Simulation summary

Task: estimate the PBEsol result for CaAgGa2Si (Imm2).
Answer: mean atomic volume 19 A^3/atom

Task: estimate the rVV10 result for aluminum monosulfide (P6_3/mmc) (external pressure of 6 GPa).
Answer: mean atomic volume 20 A^3/atom

Task: estimate the r²SCAN result for RbAuS2 (P4/mbm).
Answer: mean atomic volume 27 A^3/atom

Q: What does r2SCAN+D3(BJ)-ATM give for ordered Ba0.5Sr0.5SeO4 (P-3m1)?
A: The mean atomic volume is 18 A^3/atom.

Q: What does r²SCAN give for Cs2RbGaF6 (Fm-3m)?
A: The mean atomic volume is 19 A^3/atom.

Task: estimate the PBEsol result for Rb2TlRhF6 (Fm-3m).
Answer: mean atomic volume 19 A^3/atom

Q: What does PBEsol give for IrCu8 (I4/mmm) (+1.5% strain applied along the [110] axis)?
A: The mean atomic volume is 12 A^3/atom.

Q: What does PET-OMAD-S+D3(BJ) (machine-learned potential) give for KLi2Bi (Pmmn)?
A: The mean atomic volume is 26 A^3/atom.

Q: What does BEEF-vdW give for CaGa2 (P6_3/mmc)?
A: The mean atomic volume is 22 A^3/atom.

Task: estimate the PBEsol result for Pb4CdSTe4 (R-3m) (+3% strain applied along the [1-100] axis).
Answer: mean atomic volume 31 A^3/atom

Q: What does rigid-ion Morse (force field) give for ordered Mg0.75Zn0.25O (R-3m) (-0.5% strain applied along the [0001] axis)?
A: The mean atomic volume is 9 A^3/atom.

Q: What does r2SCAN+D3(BJ) give for CsRb2MgBr5 (Immm)?
A: The mean atomic volume is 36 A^3/atom.

Q: What does r²SCAN give for ScZrSiGeAs2 (Pmm2)?
A: The mean atomic volume is 19 A^3/atom.

Task: estimate the r²SCAN result for Fe7Pd (Im-3m).
Answer: mean atomic volume 12 A^3/atom

Q: What does r2SCAN-L give for germanium diselenide (P4_12_12)?
A: The mean atomic volume is 28 A^3/atom.

Task: estimate the r²SCAN result for InAl2P3 (I-4m2) (external pressure of 6 GPa).
Answer: mean atomic volume 21 A^3/atom

Task: estimate the r²SCAN result for AuSn2 (C2/c).
Answer: mean atomic volume 24 A^3/atom
Measurements on AuSn2 (Pbca) find a volume of 23.88 Å³/atom (diffraction).

Task: estimate the r2SCAN-L result for CoPtCu (P4/nmm).
Answer: mean atomic volume 13 A^3/atom

Task: estimate the LDA result for CuAl (P4_2/mmc).
Answer: mean atomic volume 13 A^3/atom
In experiments on CuAl (C2/m), the volume is 14.03 Å³/atom (diffraction).

Q: What does r2SCAN+rVV10 give for Mg3GaN (Pm-3m)?
A: The mean atomic volume is 15 A^3/atom.

Q: What does HSE06 give for CsCdP (P-6m2)?
A: The mean atomic volume is 33 A^3/atom.

Task: estimate the HSE06 result for ordered Mg0.5Cd0.5S0.5Te0.5 (P3m1).
Answer: mean atomic volume 29 A^3/atom

Q: What does r²SCAN give for YGaN2 (P-4m2) (-0.5% strain applied along the [100] axis)?
A: The mean atomic volume is 15 A^3/atom.

Q: What does PET-MAD-S 1.6 (machine-learned potential) give for InGa3As4 (P3m1)?
A: The mean atomic volume is 24 A^3/atom.

Task: estimate the PET-OMat-S (machine-learned potential) result for ZnN (F-43m).
Answer: mean atomic volume 12 A^3/atom

Task: estimate the PBEsol result for TaAu3 (Pmmn).
Answer: mean atomic volume 17 A^3/atom

Q: What does PBEsol give for RbCaAs (P4/nmm)?
A: The mean atomic volume is 34 A^3/atom.

Task: estimate the HSE06 result for Fr2ZnF5 (P4/mmm) (-2% uniaxial strain along [110]).
Answer: mean atomic volume 23 A^3/atom

Task: estimate the HSE06 result for Na3TeF (Pm-3m).
Answer: mean atomic volume 21 A^3/atom

Q: What does LC-ωPBE+SOC give for TlAsS2 (R3m)?
A: The mean atomic volume is 23 A^3/atom.
Experimentally, TlAsS2 (P21/c) has a volume of 25.86 Å³/atom (diffraction).

Task: estimate the PBEsol+D3(BJ) result for K4ZnP2 (R-3m).
Answer: mean atomic volume 31 A^3/atom
In the lab, it shows a volume of 34.53 Å³/atom (diffraction).

Q: What does HSE06 give for Ti3CoIr2Al6 (Cmmm) (at 20 GPa)?
A: The mean atomic volume is 13 A^3/atom.